Computed values

Compound, Space group, System, measured, Theory, Remark, Result
orthorhombic MgPo2Rb2, No. 72, -, -, N12, doubtful: it includes the strain energy of another functional's geometry, formation energy -0.7 eV per atom
orthorhombic PbSb2Sr2, No. 36, -, -, DFT-PBEsol, doubtful: the gap is so narrow that the bands may be inverted, electron effective mass 0.41 electron masses
anti-ThCr2Si2-type BiGd2O2, -, -, -, DFT-PBEsol, -, magnetic moment 2.8 μB per atom
cubic perovskite Cl3KMg, -, -, -, SevenNet-l3i5 (machine-learned potential), -, volume 25 Å³ per atom
ZrTi6Sn4, R-3m, -1% biaxial strain in the (0001) plane, -, DFT-r2SCAN, -, strain normal to the (0001) plane 0.465 %
orthorhombic AlNi4Ru3, No. 47, -, -, MACE-MPA-0 (machine-learned potential), without LO-TO splitting, highest zone-center phonon 268 cm⁻¹
monoclinic AgAsBi2Si2, No. 9, -, -, r²SCAN+rVV10, -, density of states within about 0.4 eV of the Fermi level 0.220 states/eV per atom
γ-GaSe, -, "+1.5% uniaxial strain along [11-20], other dimensions held", "GaSe (phase not stated): hole mass 0.5 m_e (density-of-states, approximate value, p-type, Hall constant)", rev-vdW-DF2, -, "hole mass (harmonic mean over directions) 0.166 m_e; energy relative to the unstrained cell 1.360 meV/atom; uniaxial stress, positive in tension 1.296 GPa"
Au2I4BrCl, Pm, on the lattice of Cu2I4BrCl, -, DFT (LDA), -, calculated band gap 0.7 eV
tetragonal AgBiSr2, No. 123, started as P4/mmm (form 1), -, DFT-r2SCAN, -, lattice constant a 4.040 Å; lattice constant c 8.001 Å; density 6.257 g/cm³; mean distance to the nearest neighbour 3.479 Å; shortest distance from Bi to another atom 3.504 Å
rhombohedral CuLuO2, No. 166, -, -, vdW-DF-C09, -, volume 14 Å³ per atom
BaLa2Ir, R-3m, +1% biaxial strain in the (0001) plane, -, DFT-r2SCAN, -, calculated band gap 0.0 eV
Hf2PdSb3, P-4m2, -, -, DFT (LDA), -, formation energy -0.6 eV per atom
hexagonal MgMoN2, No. 194, -, -, DFT (LDA), -, calculated band gap 0.7 eV
scheelite-type INaO4, -, -0.5% biaxial strain in the (001) plane, "unstrained INaO4 (I41/a): refractive index 1.743 (powder, at 589 nm, along c, grain immersion in white light)", DFT-PBEsol, -, lowest optical phonon at the zone centre (negative if imaginary) 85.88 cm⁻¹; mean electronic relative permittivity 3.372; long-wavelength refractive index (mean over directions) 1.836
orthorhombic Ba5Cd5Zn, No. 38, +1% biaxial strain in the (001) plane, -, DFT-r2SCAN, -, "density of states within about 0.4 eV of the Fermi level 0.866 states/eV per atom; energy relative to the unstrained cell 0.772 meV/atom; mean in-plane stress, positive in tension 0.367 GPa"
cubic CrRb3Te4, No. 217, -0.5% biaxial strain in the (001) plane, -, HSE12s, -, largest spin moment on one atom 3.270 μB
AuGe4, Ccce, +1.2% biaxial strain in the (010) plane, -, optB88-vdW, -, density of states within about 0.2 eV of the Fermi level 0.406 states/eV per atom
monoclinic Al4Ir3Pt, No. 10, -, -, DFT-PBEsol, -, volume 14 Å³ per atom
hexagonal C2InSnTa4, No. 187, -, -, PET-OMAD-S (machine-learned potential), without LO-TO splitting, highest zone-center phonon 664 cm⁻¹
CrW3C2N2, P-6m2, -, -, DFT-HSE06, -, calculated band gap 0.0 eV
orthorhombic S2Si, -, -4.5% biaxial strain in the (010) plane, unstrained S2Si (Ibam): volume 24.65 Å³/atom (diffraction), HSE06+D3, -, volume 25 Å³ per atom
NdNiAl2, Cmcm, +1% uniaxial strain along [001], -, PET-OMat-S (machine-learned potential), -, "energy relative to the unstrained cell 0.510 meV/atom; uniaxial stress, positive in tension 0.870 GPa"
tetragonal Ge4IrRh, No. 123, -, -, DFT (LDA), -, density of states within about 0.2 eV of the Fermi level 0.407 states/eV per atom